compound & symmetry & functional & remark & result & experimental value \\
\hline
Sc5Si3 & P63/mcm & r2SCAN0 & - & lattice parameter along the a axis 7.867 Å; lattice parameter c 5.821 Å & a = 7.861, c = 5.812 Å (Mn5Si3 type) \\
orthorhombic CaH$_2$ & - & vdW-DF2 & - & E$_{form}$ -0.72 eV atom⁻¹ & formation enthalpy -181.5 kJ/mol (orthorhombic) \\
orthorhombic Ni$_3$B & Pnma & vdW-DF3-opt2 & - & average volume per atom 9.3 A^3/atom & volume 9.48 Å³/atom (293 K, diffraction) \\
monoclinic Ca$_4$PrO(BO$_3$)$_3$ & Cm & B3LYP & of the electrons alone, at long wavelengths & optical refractive index 1.70; optical birefringence 0.0333 & - \\
Hf$_2$SnC MAX phase & P6$_3$/mmc & r2SCAN+D4 & - & rigidity modulus μ of the isotropic aggregate 95.2 GPa; aggregate Young's modulus 236 GPa; orientation-averaged Poisson's ratio 0.238; C$_{11}$ 263 GPa; C$_{12}$ 66.8 GPa; C$_{13}$ 106 GPa & Young's modulus 237 GPa \\
orthorhombic ZnSiN2 & Pna21 & revPBE & - & average volume per atom 10.7 A^3/atom & - \\
tetragonal Zn$_3$As$_2$ & P4$_2$/nmc & PET-OMat (a learned potential that was trained on PBE), at its own relaxed structure and not DFT's & - & E$_{form}$ -0.14 eV atom⁻¹ & formation enthalpy -136 kJ/mol, or -0.282 eV/atom \\
orthorhombic GdFeO3 & - & RPBE & - & calculated minimum direct band gap 0.78 eV & band gap 2.18 eV (powder, UV-vis diffuse reflectance) \\
orthorhombic CsPbBr$_3$ & Pnma & PBE0 & - & static ε$_r$ 31.7 & static permittivity 20.5 (MHz dielectric measurement) \\
LiAlSi2O6 & C2/c & AM05 & - & rigidity modulus μ of the isotropic aggregate 77.6 GPa; aggregate Young's modulus 195 GPa; orientation-averaged Poisson's ratio 0.257; C$_{11}$ 207 GPa; C$_{12}$ 89.1 GPa; C$_{13}$ 98.1 GPa & shear modulus 72 GPa (spodumene, single crystal, 298 K, isotropic aggregate value), Poisson's ratio 0.26 (spodumene, isotropic Voigt-Reuss-Hill average from single-crystal elastic constants); LiAlSi2O6 (keatite type, P41212): Young's modulus 118 GPa (ceramic) \\
orthorhombic CsTmZnTe$_3$ & Cmcm & PBE0 & - & E$_{form}$ -1.30 eV atom⁻¹ & - \\
cristobalite-type BPO4 & I-4 & r2SCAN+D3 & - & high-frequency dielectric constant 2.55 & electronic permittivity 2.7 (tetragonal I-4, single crystal, in the basal plane, 300 K, FTIR reflectivity) \\